With DFT-PBEsol, we obtain for BiRuFe2O6 [R3] (remark: doubtful) an atomic volume of 11.3 Å³/atom.
With GLLB-SC, we obtain for In2GaYN4 [Pm] (at 6 GPa) (remark: doubtful) a harmonic average of the effective mass of holes over crystal directions of 0.470 m_0.
Calculations on CaMg2Sb2 [P-3m1] with r²SCAN+D4 yield a harmonic average of the effective mass of holes over crystal directions of 0.245 m_0, a Hill shear modulus of 30.34 GPa, an E_Hill of 74.19 GPa, an elastic tensor component C11 of 88.88 GPa and an elastic tensor component C12 of 29.99 GPa.
With GFN1-xTB (tight binding), we obtain for α-Si3N4 (+3% biaxial strain in the (0001) plane) an atomic volume of 11.9 Å³/atom. Measurements on unstrained Si3N4 (P31c) find a volume of 10.49 Å³/atom (diffraction).
With revPBE, we obtain for C3Si [P-4m2] (-2% biaxial strain in the (001) plane) a calculated band gap of 0.91 eV.
With DFT-PBE, we obtain for Nb4CrSi3 [I4/mcm] a net magnetic moment μ of 0.00 μB/atom.
Calculations on NaCl-type SrS with DFT-HSE06 yield a calculated band gap of 3.97 eV. Measurements on SrS (Fm-3m) find a band gap of 4.1 eV (298 K).
With PBE0@PBE, we obtain for Mg2Pt3O8 [R-3m] a calculated smallest valence-to-conduction band gap at the same k-point of 4.203 eV.
Calculations on B3PAsSb [P3m1] with DFT-PBE yield a calculated band gap of 0.53 eV.
With LAK, we obtain for Ti3Hf [P63/mmc] (on the lattice of Ti3Al) an average DOS within approximately ±0.2 eV of the Fermi level of 0.721 states/eV per atom.
Calculations on Ni3Ga [Pm-3m] (on the lattice of Ni3Si) with CHGNet 0.3.0 (machine-learned potential) (remark: without LO-TO splitting) yield an ω_max(Γ) of 254 cm-1.
Calculations on ErAs [Fm-3m] with DFT-PBE yield a net magnetic moment μ of 1.39 μB/atom.
With r²SCAN+D3(BJ), we obtain for K2SrH2Br2 [P4/mmm] an atomic volume of 31.8 Å³/atom.
Calculations on ScTaCl8 [P2] (+6.75% shear strain between [010] and [100]) with PBE+D3(BJ) yield an E_strain of 3.909 meV atom⁻¹ and a σ_shear of 0.710 GPa.
With DFT-r2SCAN, we obtain for bct Sn [I4/mmm] (started as Immm) a bulk modulus K of 50 GPa. In the lab, it shows a bulk modulus of 56.65 GPa (body-centered tetragonal, high-pressure phase, extrapolated to zero pressure, diamond anvil XRD).
Calculations on HfTiO4 [P2/c] (+0.8% biaxial strain in the (001) plane) with DFT-PBE yield an a of 4.824 Å, a b of 5.666 Å, a unit cell dimension c of 5.050 Å, a mass density of 6.992 g/cm^3, an average nearest-neighbor distance of 1.944 Å and a minimum first-shell coordination distance d_min of Hf of 2.040 Å. In experiments on unstrained HfTiO4 (Pbcn), the density is 7.21 g/cm³.